Calculated properties

r²SCAN predicts that a neutral Pd vacancy in YTi2Pd9 (space group P4/mmm) (Pd-rich) has a defect formation energy of 1.55 eV. r²SCAN gives the (021) Sr8RhZr7O24 surface (space group P-1) a surface energy γ of 1.37 J m-2. r2SCANh gives Sr16SnGe7O32 (space group P1) a net spin moment of 0.00 Bohr magnetons per atom. r2SCAN+rVV10 predicts that the (201) Sc4Sb3Se surface (space group Cmmm) has a surface energy γ of 0.67 J m-2. r²SCAN gives the (001) surface of MnFeAl4 (space group P4/mmm) a surface energy γ of 1.50 J m-2. r2SCAN+U gives Li12Fe3Ge(HPO4)4(PO4)4 (space group P-1) a bulk elastic modulus of 71 GPa. In the lab, Cu3NbSe4 (P-43m) shows a band gap of 2.14 eV (powder, optical absorption). HSE gives sulvanite Cu3NbSe4 (space group P-43m) a computed band gap E_g of 2.20 eV. a fit to the RPA's screening (on r2SCAN's bands) predicts that Na4TeO5 (space group P-1) has a screening parameter μ of 1.35 Å⁻¹. HSE gives BiGeTe3 (space group R-3) a computed minimum direct energy gap of 1.21 eV, a computed band-gap energy (incl. SOC) of 0.53 eV, a density ρ of 6.04 g/cm^3 and an energy above the convex hull of competing phases of -31 meV/atom. r2SCAN+U predicts that GdCu6O8Cl (space group Fm-3m) has a computed band gap E_g of 0.00 eV. r2SCAN+rVV10 gives Ti4VSiSb2 (space group I4/mcm) a crystal elongation from the Wulff construction of 1, a flatness of the Wulff construction of 1, a Wulff area ratio A_{hkl}/A_total for the dominant form of 29 %, a mean surface energy of the equilibrium morphology of 1.849 J m-2, a formation energy E_f of 5 nm NPs of -0.438 eV per atom and an equilibrium crystal shape (ECS) sphericity Ψ of 0.97. r²SCAN gives the (201) surface of TiFeNi6 (space group P4/mmm) (remark: on (201), with the saddle 1.06 eV below the gas) a r2SCAN activation energy for CO2 dissociation from the gas phase of 0.00 eV.